{"formula": "trigonal CNNb2", "sg": "P3m1", "xc": "WC", "remark": "doubtful: it includes the strain energy of another functional's geometry", "formation energy per atom [eV/atom]": -0.96}
{"formula": "tetragonal CaO6Sn2Sr", "sg": "P4/mmm", "xc": "r²SCAN", "compression modulus [GPa]": 169}
{"formula": "trigonal AlIn2Sb3", "sg": "P-3m1", "xc": "GGA-PBEsol", "formation energy per atom [eV/atom]": 0.01}
{"formula": "orthorhombic MoN2Nb", "sg": "Pmm2", "case": "-3.6% biaxial strain in (001), no Poisson relaxation", "xc": "GGA-PBE", "density of electronic states g(E) within roughly 0.2 eV on either side of the Fermi level [states/eV per atom]": 0.361, "strain energy per atom [meV/atom]": 80.04, "average in-plane stress (tensile positive) [GPa]": -36.75}
{"formula": "Ti2Cd", "sg": "I4/mmm", "xc": "GGA-PBE", "density of electronic states g(E) within roughly 0.2 eV on either side of the Fermi level [states/eV per atom]": 0.659}
{"formula": "monoclinic CaInN2Tl", "sg": "Cm", "xc": "GGA-PBEsol", "remark": "doubtful: the gap is so narrow that the bands may be inverted", "effective mass of electrons [m0]": 0.07}
{"formula": "tetragonal Ge2Th3", "sg": "P4/mbm", "case": "(001) biaxial strain, ε = -1.5%", "xc": "GGA-PBEsol", "V/N [Å3/atom]": 25.2, "experiment": "unstrained Ge2Th3 (P4/mbm): volume = 26.51 Å³/atom (diffraction)"}
{"formula": "YAlTaNbO8", "sg": "P2", "xc": "r²SCAN", "direction-averaged hole mass m_h (harmonic mean) [m0]": 1.922}
{"formula": "wurtzite ZnSe", "sg": "P63mc", "xc": "r²SCAN", "computed E_g (direct) [eV]": 1.921, "experiment": "band gap = 2.8 eV (wurtzite, 0 K, direct)"}
{"formula": "Cu2Co3Ni3", "sg": "P4mm", "xc": "SevenNet-0 (machine-learned potential)", "V/N [Å3/atom]": 11.1}
{"formula": "monoclinic Al2InO6Sc", "sg": "P21/c", "xc": "GGA-PBE", "compression modulus [GPa]": 130}
{"formula": "monoclinic CdTe4Zn3", "sg": "Pm", "xc": "GGA-PBE", "computed band gap [eV]": 1.04}
{"formula": "trigonal Al3GaN6Sc2", "sg": "P3m1", "xc": "DFT-LDA", "elastic tensor component C13 [GPa]": 99.70, "elastic tensor component C33 [GPa]": 557.8, "elastic tensor component C44 [GPa]": 145.6, "Poisson's ratio (Voigt–Reuss–Hill average)": 0.226, "longitudinal sound velocity v_l (polycrystalline) [km s⁻¹]": 9.901, "S-wave velocity of the polycrystalline material [km s⁻¹]": 5.890}
{"formula": "monoclinic AsCrP", "sg": "C2/m", "case": "+3% shear deformation between [010] and [001]", "xc": "GGA-PBEsol", "density of electronic states g(E) within roughly 0.2 eV on either side of the Fermi level [states/eV per atom]": 0.260, "strain energy per atom [meV/atom]": 3.394, "shearing stress [GPa]": 2.699}
{"formula": "monoclinic Mo3W", "sg": "C2/m", "case": "(010) biaxial strain, ε = -1.5%", "xc": "PET-OMat-S (machine-learned potential)", "V/N [Å3/atom]": 15.6}
{"formula": "monoclinic AgCu2Pt", "sg": "P2", "xc": "GGA-PBE", "density of electronic states g(E) within roughly 0.2 eV on either side of the Fermi level [states/eV per atom]": 0.377}